Simulation summary

When CrB-type ScSi in Cmcm is calculated with vdW-DF3-opt2, the formation enthalpy is -0.87 eV atom⁻¹.
We ran r2SCAN0 on Al2SrO4 in P2_1 (on the r2SCAN structure) and found that its computed VBM–CBM gap is 7.04 eV. Measurements on it find a band gap of 6.5 eV.